Calculated properties

Crystal & Symmetry & System & Theory & Remark & Result & experimental value \\
\hline
SrCdCu2As2 & P-3m1 & - & r2SCAN meta-GGA & - & minimum optical phonon frequency ω$_{min}$ at the Γ point (imaginary modes negative) 65.48 1/cm & - \\
Ca$_{2}$NiPt$_{3}$ & R$\bar{3}$m, No. 166 & - & PET-OMat-S (machine-learned potential) & - & bulk modulus B$_{0}$ 120 GPa & - \\
ordered Ba$_{0.5}$Sr$_{0.5}$BrI & Imma, No. 74 & - & r2SCAN meta-GGA & - & mean interatomic distance between strontium and its 9 nearest neighbouring atoms 3.486 angstrom & - \\
CrMn$_{2}$Ga & Fm$\bar{3}$m, No. 225 & - & DFT (PBEsol) & doubtful & elastic-constant Debye temperature T$_{D}$ 499.0 K & - \\
HfTiN2O & I4mm & +0.8% biaxial strain in the (110) plane & r2SCAN meta-GGA & - & minimum optical phonon frequency ω$_{min}$ at the Γ point (imaginary modes negative) 175.2 1/cm; average high-frequency dielectric constant 6.308; polarization-averaged long-wavelength refractive index 2.512 & - \\
Ca$_{2}$NiPd & Fm$\bar{3}$m, No. 225 & - & HSE06 hybrid DFT & - & calculated bandgap 0.00 eV & - \\
HfFeS$_{2}$ & P$\bar{3}$1m, No. 162 & - & PBEsol+DMFT & not the ground state & largest screened d-shell local moment in the paramagnetic phase 2.540 Bohr magnetons; largest instantaneous d-shell magnetic moment 2.709 Bohr magnetons & - \\
La$_{4}$PAsBiSb & P2/m, No. 10 & - & HSE06 hybrid DFT & - & elastic-constant Debye temperature T$_{D}$ 252.5 K & - \\
Al4AsSb3 & P-4m2 & +2% uniaxial strain along [100] & r2SCAN meta-GGA & without LO-TO splitting & highest Γ-point phonon frequency 348 1/cm & - \\
NaCl$_{2}$ & C2/m, No. 12 & - & HISS & doubtful: it relaxed to a cell whose proportions differ from the given one's by over 8% & minimum optical phonon frequency ω$_{min}$ at the Γ point (imaginary modes negative) 31.04 1/cm & - \\
InSbO$_{3}$ & Pna2$_{1}$, No. 33 & - & SevenNet-l3i5 (machine-learned potential) & - & bulk modulus B$_{0}$ 26 GPa & - \\
ZrS & P4/nmm & +1% biaxial strain in the (001) plane & HSE06 hybrid DFT & - & calculated bandgap 0.00 eV & unstrained ZrS (NaCl type, Fm-3m): band gap 0 eV (a metal, no gap) \\
PbCd2Se2S & Cm & - & DFT (PBEsol) & - & average high-frequency dielectric constant 7.330; polarization-averaged long-wavelength refractive index 2.707 & - \\
4H-Ag & P63/mmc & -2% biaxial strain in the (0001) plane & MN12-SX & - & average DOS within approximately ±0.2 eV of the Fermi level 0.240 states/eV per atom; mean Fermi velocity ⟨v$_{F}$⟩ 15.75 10⁵ m/s & - \\
ScAsO$_{4}$ & Cmmm, No. 65 & - & PET-OMAD-S (machine-learned potential) & - & minimum optical phonon frequency ω$_{min}$ at the Γ point (imaginary modes negative) 121.7 1/cm; average κ$_{L}$ at 300 K 24.03 W/(m·K); average lattice thermal conductivity of the isotopically pure crystal at 300 K 24.06 W/(m·K) & - \\
Ba2CuO2F & R-3m & - & DFT (PBEsol) & - & total (electronic + ionic) dielectric constant 12.6 & - \\
AlBN$_{2}$ & P$\bar{4}$m2, No. 115 & at 2.5 GPa & SevenNet-0+D3(BJ) (machine-learned potential) & - & atomic volume 7.9 A^3/atom & - \\
alpha-nitrogen (N) & - & - & HSE06+D3 & - & calculated E$_{g}$^dir 9.608 eV & N2 (Pa-3): optical gap 8.5 eV (film, 6 K, VUV absorption) \\
Rb$_{3}$ZnF$_{6}$ & P$\bar{1}$, No. 2 & - & HSE06 hybrid DFT & doubtful: this method may have relaxed the cell to another structure than the given one & minimum optical phonon frequency ω$_{min}$ at the Γ point (imaginary modes negative) 40.94 1/cm & - \\
Cd$_{2}$TiSe$_{2}$S$_{2}$ & Fmm2, No. 42 & - & LAK & - & heat of formation -1.01 eV atom⁻¹ & - \\
NaSr$_{2}$O$_{6}$I & R$\bar{3}$, No. 148 & - & PBEsol+D3(BJ) & without LO-TO splitting & highest Γ-point phonon frequency 730 1/cm & NaSr2O6I (P21/c): highest zone-centre phonon 725 cm⁻¹ (powder, Raman spectroscopy) \\
ZrFeRhGa & F$\bar{4}$3m, No. 216 & at 9 GPa & HSE06 hybrid DFT & - & calculated bandgap 0.87 eV & - \\
In2Se & R-3m & - & r2SCAN meta-GGA & - & mass density 6.211 g/cm3; average nearest-neighbor distance ⟨d$_{NN}$⟩ 2.928 angstrom; a-axis length 4.091 angstrom; c-axis length 34.15 angstrom; ⟨d$_{NN}$⟩ (Se site, 6-fold coordination) 2.950 angstrom & In2Se (phase not stated): density 6.17 g/cm³ \\
LaWN$_{3}$ & P2$_{1}$/m, No. 11 & - & DFT-LDA & - & atomic volume 15.9 A^3/atom & - \\